Simulation summary

Calculations on a sheet of 1T-SnSSe (number of layers: 2) with HSE06@PBE yield a computed band gap of 1.4 eV. Experimentally, SnSSe (alloy, P-3m1) has a band gap of 1.59 eV (nanostructure, diffuse reflectance).
Calculations on a sheet of SnZrS₄ (P2/m) (number of layers: 2) with GGA-PBE yield a computed band gap of 0.2 eV.
Calculations on CuAu₆ (R3̄m) with GGA-PBEsol yield a computed band gap of 0.0 eV.
With HSE06+D3(BJ), we obtain for the (112̄0) surface plane of Al₂NP (R3m) (5.2 Å thin film) a computed band gap of 1.7 eV.
With HSE06@PBE, we obtain for the (11-20) surface of HfSiC2 (P3m1) (10.0 Å film) a computed band gap of 2.1 eV.
With GGA-PBEsol, we obtain for the (100) surface plane of Zn₂HgSeTe₂ (Imm2) (8.6 Å thin film) a computed band gap of 1.1 eV.
Calculations on ThAl2Pt (Cmcm) with GGA-PBEsol yield a computed band gap of 0.0 eV.
Calculations on Zn₂RbCsBr₆ (P6̄m2) with GGA-PBEsol yield a computed band gap of 3.1 eV.
With HSE06@PBE, we obtain for MoWS₂Se₂ (Pm) a computed band gap of 1.3 eV. Experimentally, MoWS2Se2 (alloy, P63/mmc) has an optical gap of 1.74 eV (nanostructure, UV-Vis absorbance).
Calculations on alpha-CsCl with vdW-DF-cx yield a computed band gap of 5.6 eV. Experiment gives it a band gap of 8.4 eV (approximate, exciton absorption not clearly separated, optical absorption).
With AM05, we obtain for Pd₆Te₅Se (R32) a computed band gap of 0.0 eV.
With rSCAN, we obtain for a sheet of HfSSe (P2₁/m) (1-layer) a computed band gap of 1.2 eV.